Calculations on monoclinic C₅H₈F₄N₂O (space group C2/c) with r²SCAN+rVV10 yield a lattice constant a of 10.02 Å, a b-axis length of 10.47 Å, a c-axis lattice parameter of 6.723 Å, a mass per unit volume of 1.848 g/cc, a mean NN distance of 1.229 Å and an interaxial angle β in the conventional cell of 106.3 deg. Experiment gives it a = 10.33, b = 10.607, c = 6.864 Å (93 K, on the paper's own axes).

With GGA-PBEsol, we obtain for rhombohedral MgAgPt₃Si (space group R3m) a D(E) averaged from about 0.2 eV below to about 0.2 eV above E_F of 0.283 states/eV per atom.

Calculations on cubic BiTe (space group Fm-3m) (biaxially strained by +0.75% in the (001) plane) with PBEsol+SOC yield a D(E) averaged from about 0.2 eV below to about 0.2 eV above E_F of 0.567 states/eV per atom and a mean magnitude of the group velocity on the Fermi surface of 10.43 10⁵ m/s.

With EAM (force field), we obtain for tetragonal WAu₄ (space group I4/m) (ε_[100] = -1%, uniaxial) an atomic volume of 17.4 Å³ per atom.

Calculations on tetragonal ordered Ga₀.₅Al₀.₅As (space group P-4m2) with AM05 yield a calculated lowest direct band-gap energy E_dir of 1.097 eV.

Calculations on tetragonal Cu₂InBS₄ (space group I-4) with GGA-PBEsol yield an electron band mass of 0.19 m0.

Calculations on tetragonal Sc₃Au₂In (space group P4/mmm) with GGA-PBEsol yield a B_0 of 98 GPa.

With r²SCAN, we obtain for tetragonal UGeSe (space group I4/mmm) (ε_[001] = +1%, uniaxial) a D(E) averaged from about 0.2 eV below to about 0.2 eV above E_F of 1.363 states/eV per atom, a DOS spin polarization near E_F of 86.40 % and a highest spin magnetic moment among all atomic sites of 2.074 Bohr magnetons. Experimentally, unstrained UGeSe (UGeTe type, I4/mmm) has an ordered moment of 0.3 μB (for U).

Calculations on monoclinic AgZnSbSe₂ (space group P2₁/m) (with the lattice vectors of AgHgSbSe₂) with GGA-PBEsol yield a mean NN distance of 2.525 Å and a Zn-site bond length averaged over the 5 nearest neighbours of 2.890 Å.

Calculations on rhombohedral Al₂PbZrO₆ (space group R3) with SevenNet-l3i5+D3(BJ) (machine-learned potential) yield a VRH shear modulus G of 77.66 GPa, a Young's modulus (Voigt–Reuss–Hill average) of 199.2 GPa, an elastic stiffness constant C11 of 317.9 GPa, an elastic stiffness constant C12 of 135.3 GPa, an elastic stiffness constant C13 of 70.23 GPa and an elastic stiffness constant C33 of 224.4 GPa.

Calculations on Pb4GaNbO8 (space group Cmmm) (at 2 GPa) with r²SCAN (remark: doubtful) yield an electron band mass of 0.36 m0.

Calculations on orthorhombic Mo₂IrCu₂Pt₃ (space group Pmm2) with GGA-PBEsol yield a θ_D^el of 325.5 K.